Comparing methods with experiment: lattice constant a

LaNi9Si4 (I4/mcm): calculated: PBE 7.85 Å | lab: 7.872 Å (diffraction); 7.858 Å (tetragonal ordered variant of NaZn13 type, x-ray diffraction); 7.868 Å (polycrystal, X-ray powder diffraction)
Cs2PoCl6 (Fm-3m): calculated: r²SCAN 10.66 Å | lab: 10.59 Å (face-centered cubic)
SmRu2Ge2 (I4/mmm): calculated: PBEsol 4.218 Å | lab: 4.229 Å (diffraction); 4.238 Å (CeAl2Ga2 type)
zinc-blende ZnSe (F-43m): calculated: PBE0 5.697 Å; PBE 5.736 Å; PBEsol 5.636 Å; LDA 5.565 Å; HSE06 5.701 Å | lab: 5.66 Å (cF8)
CuTiSn (P63mc): calculated: PBE 4.414 Å; PBEsol 4.356 Å; r²SCAN 4.369 Å | lab: 4.397 Å (powder)
cubic CaVO3 (Pm-3m): calculated: PBE 3.804 Å; r²SCAN 3.78 Å; PBEsol 3.755 Å | lab: 3.76 Å (cubic perovskite)
double perovskite Ba2YMoO6: calculated: r²SCAN 8.391 Å | lab: 8.392 Å (297.8 K, neutron powder diffraction)
Sr3ZnPtO6 (R-3c): calculated: r²SCAN 9.601 Å; PBE 9.691 Å | lab: 9.627 Å (293 K, diffraction)